Al<sub>6</sub>P<sub>2</sub>AsSb<sub>3</sub> (space group P3m1) by r²SCAN -> calculated energy gap 0.62 eV
BaPbZr<sub>2</sub>O<sub>6</sub> (space group Amm2) by SCAN -> calculated energy gap 3.96 eV
HfZr<sub>2</sub>SiO<sub>8</sub> (space group Immm) by HSE06@PBE -> calculated energy gap 4.39 eV
MoNbAs3 (space group C2/m) by HSE -> calculated energy gap 0.00 eV
Pb2BiTaO6 (space group C2/m), -2% biaxial strain in the (100) plane by HSE06@PBE -> calculated energy gap 2.71 eV
CaSnO<sub>3</sub> (space group I4/mcm) by r²SCAN -> calculated energy gap 3.07 eV [measured: CaSnO3 (Pnma): optical gap 4.44 eV (at an unstated temperature)]
Lu<sub>2</sub>C<sub>2</sub>N<sub>4</sub>O (space group C2/c) by r²SCAN -> calculated energy gap 4.01 eV
BaIrRh<sub>2</sub>In<sub>4</sub> (space group R-3m) by optB88-vdW -> calculated energy gap 0.00 eV
In<sub>3</sub>AlN<sub>2</sub>P<sub>2</sub> (space group Pmm2) by HSE -> calculated energy gap 0.00 eV
SbCl5 (space group P63/mmc) by DD-RSH-CAM -> calculated energy gap 5.22 eV
MgCu8 (space group I4/mmm) by GGA-PBEsol -> calculated energy gap 0.00 eV
In<sub>5</sub>AsSb<sub>4</sub> (space group R3m), (0001) in-plane biaxial strain of +4.5%, no out-of-plane cell relaxation by r²SCAN (remark: doubtful: the gap is so narrow that the bands may be crossed or inverted) -> calculated energy gap 0.08 eV
Na<sub>6</sub>CrS<sub>4</sub> (space group P6<sub>3</sub>mc), AFM, alternating (0001) planes by HSE -> calculated energy gap 1.89 eV
CdHg<sub>4</sub>Se<sub>5</sub> (space group I-4) by r²SCAN -> calculated energy gap 0.00 eV
Ti<sub>5</sub>Mo<sub>3</sub> (space group P4/mmm), -2.25% [001] uniaxial strain by MS-B86bl -> calculated energy gap 0.00 eV [measured: unstrained Ti0.625Mo0.375 (alloy, bcc, Im-3m): band gap 0 eV (a metal, no gap)]
LaFCl2 (space group R3m) by B3LYP -> calculated energy gap 6.28 eV